Computed values

* tetragonal AuCuPdLi [P4/nmm]: r2SCAN volume per atom 13.7 Å³ per atom
* Sr4NiTaO8 [P4/nmm]: r²SCAN+U ρ 6.15 g/cm^3, energy relative to competing phases 31 meV per atom
* BaS2 [C2/c]: r²SCAN+rVV10 E_form -1.69 eV per atom
* monoclinic CoAgF5 [C2/c]: r2SCAN net spin moment 0.00 μB per atom
* triclinic Na2ZnC4O8 [P-1]: HSE06 calculated energy gap 5.09 eV
* TlLuTe2 [R-3m]: r2SCAN ρ 7.79 g/cm^3, energy relative to competing phases -54 meV per atom, E_coh 3.91 eV per atom; vs lab value: density 7.73 g/cm³ (α-NaFeO2 type, X-ray density)
* tetragonal Mn2ScH4 [I41/a]: r2SCAN E_form -0.28 eV per atom
* tetragonal nickel sulphide [P42/mmc]: r2SCAN ρ 4.82 g/cm^3, E_coh 4.25 eV per atom, density of states at the Fermi level 0.11 per eV per atom; vs lab value: NiS (millerite, R3m): cohesive energy 4.12 eV per atom; NiS (γ, R3m): density 5.34 g/cm³ (powder, 303 K, printed as relative density)
* tetragonal NiTaRbAs2 [I-4m2]: r²SCAN+rVV10 E_form -0.56 eV per atom
* CsPbO(CO3) [Cm]: r²SCAN+rVV10 ρ 5.46 g/cm^3, energy relative to competing phases 55 meV per atom, E_coh 4.84 eV per atom
* rhombohedral Cu3Y3As4 [R-3m]: r²SCAN+rVV10 E_form -1.08 eV per atom
* cubic Pd2NiO4 [Fd-3m]: r2SCAN E_form -0.54 eV per atom
* Cu2CdO2 [P41212]: HSE06 volume per atom 14.2 Å³ per atom
* trigonal Os2PbO6 [P-31m]: r2SCAN ρ 9.04 g/cm^3, energy relative to competing phases 25 meV per atom, E_coh 5.18 eV per atom
* LaNCl [C2/m]: r²SCAN+rVV10 volume per atom 21.6 Å³ per atom
* hexagonal SnAuLa [P-6m2], treated as non-magnetic: r2SCAN E_form -0.91 eV per atom
* triclinic OsFeSr2O6 [P-1]: PBE+U calculated energy gap 0.55 eV
* BaMg2F6 [Fd-3m]: r2SCAN r2SCAN electronic dielectric constant 2.13
* orthorhombic vanadium(III) borate [Pnma]: PBE volume per atom 9.4 Å³ per atom; vs lab value: VBO3 (R-3c): volume 8.64 Å³/atom (diffraction)
* orthorhombic Li2SiAs2 [P212121]: r²SCAN+rVV10 volume per atom 19.0 Å³ per atom
* BaRh2Zn [R-3m]: r2SCAN E_form -0.32 eV per atom
* cubic Cs6SbOBr [F-43m]: r²SCAN+rVV10 volume per atom 41.4 Å³ per atom
* Pr2O3 [R-3c]: HSE06 ρ 6.38 g/cm^3; vs lab value: Pr2O3 (hexagonal, P-3m1): density 7.07 g/cm³ (printed as relative density)
* CsTlHfO3 [C2/m]: r2SCAN ρ 7.06 g/cm^3, energy relative to competing phases 30 meV per atom, E_coh 5.38 eV per atom
* cubic silver tantalate [Im-3]: r2SCAN calculated minimum direct energy gap 1.97 eV
* orthorhombic TaKTe3 [Cmc21]: HSE06 calculated energy gap 0.00 eV
* tetragonal FeRb3O4 [P-42c]: PBE E_form -1.37 eV per atom
* rhombohedral Ba2NBr [R-3m]: PBE volume per atom 29.8 Å³ per atom
* monoclinic P2SeS2 [Cm]: r2SCAN volume per atom 28.9 Å³ per atom
* monoclinic BHS [Cc]: HSE06 calculated energy gap 4.39 eV
* orthorhombic Pd3Na2Si5 [Ibam]: r2SCAN ρ 4.99 g/cm^3, energy relative to competing phases 64 meV per atom, E_coh 4.11 eV per atom, density of states at the Fermi level 0.31 per eV per atom
* tetragonal BeLiAs [P4/nmm]: HSEsol calculated minimum direct energy gap 1.90 eV, ρ 3.57 g/cm^3, energy relative to competing phases -130 meV per atom; vs lab value: density 3.41 g/cm³ (ZrSiS type, single crystal)